According to DFT (LDA), Cs2HgF4 (cesium mercury fluoride) [I4/mmm] (biaxial ε∥ = -1.5%, (001) plane) has a volume per atom of 20.3 Å³ per atom. According to DFT (PBEsol), LaYAu2Bi4 [P4mm] has a volume per atom of 26.1 Å³ per atom. At the PET-OMAD-S (machine-learned potential) level, GaAl [R-3m] (-2% biaxial strain in the (0001) plane) shows a volume per atom of 16.4 Å³ per atom. According to r²SCAN+D3(BJ), β-P4S5 has a volume per atom of 22.8 Å³ per atom. When P4S5 (P21/m) is measured, the volume is 23.20 Å³/atom (diffraction). At the GFN1-xTB (tight binding) level, Al2Ga3InP2As4 [P1] (-1% axial strain in the [100] direction) shows a volume per atom of 22.9 Å³ per atom. At the RPBE level, body-centered cubic Au shows a volume per atom of 18.5 Å³ per atom. In the lab, Au (Fm-3m) shows a volume of 16.88 Å³/atom (293 K, diffraction). According to rigid-ion Morse (force field), ordered Sn0.5Si0.5O2 [P21] (remark: doubtful: it relaxed to a cell whose proportions differ from the given one's by over 8%) has a volume per atom of 14.5 Å³ per atom. At the DFT (r2SCAN) level, In5AlN6 (indium aluminum nitride) [P-4m2] (biaxial ε∥ = +0.75%, (001) plane) shows a volume per atom of 14.7 Å³ per atom. According to DFT (PBEsol), HfSi5C3Ge3 [P3m1] has a volume per atom of 14.5 Å³ per atom. According to DFT (r2SCAN), fluorite MgF2 has a volume per atom of 9.8 Å³ per atom. In experiments on MgF2 (P42/mnm), the volume is 10.88 Å³/atom (diffraction). According to PET-MAD-S 1.6 (machine-learned potential), Ta2NbW2C5 [R-3m] (+1.5% biaxial strain in the (0001) plane) has a volume per atom of 11.0 Å³ per atom. According to rev-vdW-DF2, Co2TlS2 (cobalt thallium sulfide) [I4/mmm] has a volume per atom of 17.5 Å³ per atom. Measurements on it find a volume of 18.13 Å³/atom (diffraction). According to PET-OMat-S (machine-learned potential), CoPd intermetallic [Pm] has a volume per atom of 13.4 Å³ per atom. According to PET-OMAD-S (machine-learned potential), ordered In0.5Ga0.5 [Aem2] has a volume per atom of 23.6 Å³ per atom. At the DFT (PBE) level, SiC [P3m1] shows a volume per atom of 10.5 Å³ per atom. When SiC (R3m) is measured, the volume is 10.36 Å³/atom (diffraction). At the DFT (PBE) level, MnHfO3 [R3c] shows a volume per atom of 12.1 Å³ per atom. According to DFT (PBE), Cr6Co6C [Fd-3m] has a volume per atom of 10.6 Å³ per atom. At the PBEsol+U level, ordered PbHf0.5Ti0.5O3 [R3m] shows a volume per atom of 13.1 Å³ per atom. According to GFN1-xTB (tight binding), NiSi (nickel silicide) [P63/mmc] (wurtzite input cell) has a volume per atom of 16.5 Å³ per atom. In the lab, NiSi (Pnma) shows a volume of 12.15 Å³/atom (diffraction). According to MACE-MPA-0 (machine-learned potential), CuZr [R-3m] has a volume per atom of 18.4 Å³ per atom. According to DFT (PBEsol), W3MoSi8 [P2/m] (+2.4% uniaxial strain along [001]) has a volume per atom of 13.6 Å³ per atom. At the PET-OMAD-S (machine-learned potential) level, delafossite InAgO2 (biaxial ε∥ = -2.4%, (10-10) plane) shows a volume per atom of 14.3 Å³ per atom. When unstrained InAgO2 (R-3m) is measured, the volume is 14.63 Å³/atom (diffraction). According to DFT (PBE), Cs2AgSbBr6 [P4/mmm] (at 6 GPa) has a volume per atom of 31.0 Å³ per atom. At the DFT (LDA) level, ordered WS0.5Se1.5 [P3m1] (-1.5% axial strain in the [1-100] direction) shows a volume per atom of 18.7 Å³ per atom.